Simulation summary

crystal  symmetry  theory  remark  result  observed
Cs4CrP2Te  P2/m  r2SCAN+rVV10  -  maximum magnetic moment on an individual atom 1.67 Bohr magnetons; magnetic polarization J 0.00 T; energy change from FM to the most stable non-FM ordering -38 meV per magnetic atom  -
Zr4MoBeSi2  I4/mcm  DFT-r2SCAN  -  maximum magnetic moment on an individual atom 0.13 Bohr magnetons; magnetic polarization J 0.07 T; magnitude of the spin polarization at the Fermi level 1 %; energy change from FM to the most stable non-FM ordering 4 meV per magnetic atom  -
ZnAl4TcS8  Pmn21  r2SCAN+rVV10  -  maximum magnetic moment on an individual atom 0.70 Bohr magnetons; magnetic polarization J 0.00 T; energy change from FM to the most stable non-FM ordering -83 meV per magnetic atom  -
LiFeF4  P21212  r2SCAN+U  -  maximum magnetic moment on an individual atom 4.05 Bohr magnetons; magnetic polarization J 0.00 T; energy change from FM to the most stable non-FM ordering -61 meV per magnetic atom  -
CuPdO2  Pmna  DFT-r2SCAN  -  maximum magnetic moment on an individual atom 0.58 Bohr magnetons; magnetic polarization J 0.00 T; energy change from FM to the most stable non-FM ordering -50 meV per magnetic atom  -
NiSn(BO3)2  R-3  r2SCAN+U  the magnetic order is undecided  maximum magnetic moment on an individual atom 1.74 Bohr magnetons; magnetic polarization J 0.25 T; energy change from FM to the most stable non-FM ordering 0.0 meV per magnetic atom  -
LiMnO2 (lithium manganese(III) oxide)  Cm  r2SCAN+U  -  maximum magnetic moment on an individual atom 3.28 Bohr magnetons; magnetic polarization J 0.00 T; energy change from FM to the most stable non-FM ordering -47 meV per magnetic atom  LiMnO2 (Pmmn): ordered moment 3.69 μB (for Mn, 11 K, neutron powder diffraction)
Bi4NiCoO8  P4/n  r2SCAN+U  -  maximum magnetic moment on an individual atom 2.51 Bohr magnetons; magnetic polarization J 0.00 T; energy change from FM to the most stable non-FM ordering -3 meV per magnetic atom  -
NiCoPt2O6  R3  r2SCAN+U  -  maximum magnetic moment on an individual atom 2.56 Bohr magnetons; magnetic polarization J 0.00 T; energy change from FM to the most stable non-FM ordering -4 meV per magnetic atom  -
Na3VNF5  P1  r2SCAN+U  -  maximum magnetic moment on an individual atom 1.69 Bohr magnetons; magnetic polarization J 0.00 T  -
Mn2O3 (manganese(III) oxide)  R-3  DFT-PBE  -  maximum magnetic moment on an individual atom 3.66 Bohr magnetons; magnetic polarization J 0.00 T; energy change from FM to the most stable non-FM ordering -112 meV per magnetic atom  Mn2O3 (Pbca): ordered moment 3.1 μB (for Mn, 2 K, neutron powder diffraction)
KMnBr3  Pnma  r2SCAN+rVV10  -  maximum magnetic moment on an individual atom 4.44 Bohr magnetons; magnetic polarization J 0.00 T; energy change from FM to the most stable non-FM ordering -3 meV per magnetic atom  -
LiMn(O2)(PO4)  P42/m  DFT-HSE06  -  maximum magnetic moment on an individual atom 2.65 Bohr magnetons; magnetic polarization J 0.00 T; energy change from FM to the most stable non-FM ordering -23 meV per magnetic atom  -
vacancy-ordered double perovskite cesium hexachlororuthenate(IV)  -  DFT-PBE  -  maximum magnetic moment on an individual atom 1.27 Bohr magnetons; magnetic polarization J 0.08 T; magnitude of the spin polarization at the Fermi level 100 %; energy change from FM to the most stable non-FM ordering 11 meV per magnetic atom  -
Ca3CoNi8  R-3m  DFT-r2SCAN  -  maximum magnetic moment on an individual atom 1.62 Bohr magnetons; magnetic polarization J 0.30 T; magnitude of the spin polarization at the Fermi level 49 %; energy change from FM to the most stable non-FM ordering 59 meV per magnetic atom  -
O'3-sodium nickel oxide  C2/m  r2SCAN+U  the magnetic order is undecided  maximum magnetic moment on an individual atom 0.97 Bohr magnetons; magnetic polarization J 0.00 T; magnitude of the spin polarization at the Fermi level 0.0 %; energy change from FM to the most stable non-FM ordering -1 meV per magnetic atom  ordered moment 1 μB (monoclinic Jahn-Teller distorted layered structure, powder, for Ni, neutron diffraction)